Ti5WIn2 in #139; PET-OMat-S (machine-learned potential); bulk modulus B_0: 110 GPa
NaRhO2 in #160; TASK; calculated band gap: 1.89 eV [observed: NaRhO2 (R-3m): band gap 1.8 eV (298 K, UV-vis diffuse reflectance)]
NiCN2 in R-3m, -4.5% biaxial strain in the (0001) plane; HSE06 hybrid DFT; a-axis length: 3.030 Å; c-axis length: 14.11 Å; ρ: 4.383 g/cc; average nearest-neighbor distance ⟨d_NN⟩: 1.434 Å; min. Ni–1NN distance: 2.085 Å; longest center-to-vertex distance in the Ni coordination polyhedron: 2.085 Å
Al2PAs in #115, pressurized to 4 GPa; DFT (PBEsol) (remark: doubtful); one-third of the trace of the high-frequency dielectric tensor: 8.819; static refractive index n(0) averaged over directions: 2.970
orthorhombic Bi2S3, biaxially strained by +1.5% in the (100) plane; sX-LDA; calculated direct gap E_g,dir: 1.718 eV [observed: Bi2S3 (Pnma): smallest direct gap 1.7 eV (electrodeposited film)]
FeSi-type RuSi in #198, (111) in-plane biaxial strain of -3%, no out-of-plane cell relaxation; GAM; lowest zone-center optical phonon frequency (negative if imaginary): 194.0 cm-1
Ba2PtCu in #38; r2SCAN meta-GGA; lowest zone-center optical phonon frequency (negative if imaginary): 63.58 cm-1
thortveitite (Sc2Si2O7) in #12, pressurized to 6 GPa; PET-MAD-S 1.6+D3(BJ) (machine-learned potential); direction-averaged lattice contribution to the thermal conductivity at room temperature: 7.890 W/m-K; isotopically pure lattice thermal conductivity κ_pure at room temperature, averaged over x, y and z: 7.900 W/m-K [observed: Sc2Si2O7 (C2/m) at ambient pressure: thermal conductivity 9.3 W/(m K) (polycrystal, 295 K, steady-state thermoreflectance)]
PtNiCuRu in #47; vdW-DF3-opt1; volume: 12.7 Å³/atom
ReIr5 in #65, biaxially strained by -1.5% in the (001) plane; HSEsol; volume: 13.6 Å³/atom
Ti in #191, +1.2% strain applied along the [1-100] axis; HSE06 hybrid DFT (remark: without LO-TO splitting); top zone-centre optical mode: 250 cm-1
Sn2AsSe in #166; r2SCAN meta-GGA; bulk resistivity × MFP, basal plane: 10.93 10⁻¹⁶ Ω m²; ρ × λ parallel to the c axis: 13.19 10⁻¹⁶ Ω m²
BeZnSnSiAs4 in #82; DFT-LDA; hole conductivity effective mass (directional harmonic mean): 0.126 mₑ
YPt3P in #99; PET-OMat-S (machine-learned potential); shear modulus (VRH average): 59.18 GPa; E_Hill: 158.0 GPa; second-order elastic constant C11: 214.2 GPa; second-order elastic constant C12: 114.0 GPa; second-order elastic constant C13: 130.8 GPa; second-order elastic constant C33: 269.0 GPa
TiPtPd2 in #63; r2SCAN meta-GGA; volume: 14.9 Å³/atom
CGe2Si5 in #121; PET-OMat-S+D3(BJ) (machine-learned potential) (remark: without LO-TO splitting); top zone-centre optical mode: 674 cm-1
Mo2GaC MAX phase in P63/mmc, +1% uniaxial strain along [1-100]; r2SCAN meta-GGA; c-axis length: 13.02 Å; ρ: 8.548 g/cc; average nearest-neighbor distance ⟨d_NN⟩: 2.272 Å; min. C–1NN distance: 2.113 Å; longest center-to-vertex distance in the C coordination polyhedron: 2.122 Å; average lateral strain: -0.274 % [observed: unstrained Mo2GaC (Cr2AlC type, P63/mmc): c = 13.18 Å; unstrained Mo2GaC (P63/mmc): density 8.79 g/cm³ (theoretical density from lattice parameters)]
K3NaMoWO8 in P3m1, -0.5% uniaxial strain along [11-20]; HSE06 hybrid DFT (remark: without LO-TO splitting); top zone-centre optical mode: 979 cm-1
IrPdCuAl in #216, -1% strain applied along the [110] axis; DFT (PBEsol); average DOS within approximately ±0.2 eV of the Fermi level: 0.374 states/eV per atom; Fermi velocity averaged over the Fermi surface: 5.437 10⁵ m/s; elastic strain energy: 0.830 meV atom⁻¹; uniaxial stress (tension positive): -2.044 GPa
Zn2Cd3SSe4 in #44, biaxially strained by +1.5% in the (001) plane; vdW-DF2; elastic strain energy: 1.855 meV atom⁻¹; average of the two in-plane principal stresses (tension taken as positive): 0.616 GPa
FeIr7 in #225; HISS (remark: not the ground state); calculated band gap: 0.00 eV
SrScPd2Al in #119; MACE-MPA-0 (machine-learned potential); shear modulus (VRH average): 24.35 GPa; E_Hill: 64.03 GPa; second-order elastic constant C11: 78.05 GPa; second-order elastic constant C12: 48.31 GPa; second-order elastic constant C13: 44.95 GPa; second-order elastic constant C33: 86.95 GPa
HfV4Se10 in #164; rVV10; volume: 21.9 Å³/atom
Mg2ZrN2 in #164, -3% strain applied along the [0001] axis; HSE06 hybrid DFT (remark: without LO-TO splitting); top zone-centre optical mode: 526 cm-1